Computed values

## hexagonal Y-Pd-Be compound YPd2Be5 in P-6m2, No. 187
DFT (PBEsol) results
volume: 11.9 Å³/atom

## ThAsBr in Pmmn
r2SCAN+rVV10 results
volume: 33.1 Å³/atom

## PtIr2(NH3)10Cl10 in C2/m
r2SCAN+D4 results
volume: 10.9 Å³/atom
measured: volume = 11.07 Å³/atom (294 K, diffraction)

## monoclinic CsNaO (cesium sodium oxide) in P21/c, No. 14
r2SCAN+rVV10 results
volume: 22.5 Å³/atom

## rhombohedral Cs3AgO (cesium silver oxide) in R-3, No. 148
r2SCAN meta-GGA results
volume: 42.3 Å³/atom

## Ba2MgCd2 in Immm
r2SCAN+rVV10 results
volume: 35.4 Å³/atom

## tetragonal LiBiS2 (lithium bismuth sulfide) in I41/amd, No. 141
r2SCAN meta-GGA results
volume: 21.6 Å³/atom

## rhombohedral Ca13Mg8Te7O42 in R3, No. 146
r2SCAN meta-GGA results
volume: 11.7 Å³/atom

## TaWS4 in Pmm2
rev-vdW-DF2 results
volume: 20.2 Å³/atom

## orthorhombic yttrium indate (YInO3) in Pnma, No. 62
r2SCAN meta-GGA results
volume: 12.9 Å³/atom
measured: YInO3 (P63cm): volume = 13.86 Å³/atom (diffraction)

## monoclinic Li2Si5O11 in C2, No. 5
r2SCAN meta-GGA results
volume: 13.6 Å³/atom

## hexagonal manganese bismuthide (MnBi) in P63/mmc, No. 194
DFT (PBE) results
volume: 23.2 Å³/atom
measured: volume = 24.50 Å³/atom (diffraction)

## hexagonal Sm3CuGeS7 in P63, No. 173
r2SCAN meta-GGA results
volume: 21.3 Å³/atom

## AgCrGeS4 in Pm
r2SCAN meta-GGA results
volume: 20.4 Å³/atom

## tetragonal Os-Ir-Pt-Be compound Os2Ir3PtBe3 in I4mm, No. 107
r2SCAN meta-GGA results
volume: 12.0 Å³/atom

## cubic NaTl2YCl6 (sodium thallium yttrium chloride) in Fm-3m, No. 225
r2SCAN+rVV10 results
volume: 28.5 Å³/atom

## Cs2GeCl2F4 in I4/mmm
r2SCAN+rVV10 results
volume: 21.7 Å³/atom

## cubic LiCa3N (lithium calcium nitride) in Pm-3m, No. 221
r2SCAN meta-GGA results
volume: 24.8 Å³/atom

## hexagonal Sr-Pd-Ga compound SrPd2Ga in P63/mmc, No. 194
r2SCAN meta-GGA results
volume: 21.9 Å³/atom

## Ca4GeO6 in R-3c
r2SCAN meta-GGA results
volume: 12.4 Å³/atom

## monoclinic divanadium pentoxide (V2O5) in C2/m, No. 12
r2SCAN+rVV10 results
volume: 12.3 Å³/atom
measured: volume = 12.42 Å³/atom (diffraction)

## monoclinic Cs3CuTiSe4 (cesium copper titanium selenide) in P2/c, No. 13
r2SCAN meta-GGA results
volume: 38.3 Å³/atom

## TaMoS4 in R3m
r2SCAN+rVV10 results
volume: 18.7 Å³/atom

## trigonal Ba3In2WO9 (barium indium tungsten oxide) in P-3m1, No. 164
r2SCAN meta-GGA results
volume: 14.5 Å³/atom

## monoclinic LiCa2GeN3 in C2/c, No. 15
r2SCAN meta-GGA results
volume: 13.3 Å³/atom

## trigonal Tb6MgO6Cl8 in P-3m1, No. 164
r2SCAN+rVV10 results
volume: 19.9 Å³/atom

## Li2RhPb in F-43m
r2SCAN meta-GGA results
volume: 16.1 Å³/atom

## monoclinic NaPb2SbTe4 in P2/m, No. 10
r2SCAN+rVV10 results
volume: 32.1 Å³/atom

## tetragonal YThH4 (yttrium thorium hydride) in P4/mmm, No. 123
r2SCAN meta-GGA results
volume: 12.7 Å³/atom

## 6R-calcium digermanide in R-3m, No. 166
r2SCAN meta-GGA results
volume: 23.4 Å³/atom

## cubic Rb2KSbCl6 in Fm-3m, No. 225
r2SCAN+rVV10 results
volume: 33.7 Å³/atom

## trigonal Rb-Na-Zn-Bi compound RbNaZn2Bi2 in P-3m1, No. 164
r2SCAN meta-GGA results
volume: 31.3 Å³/atom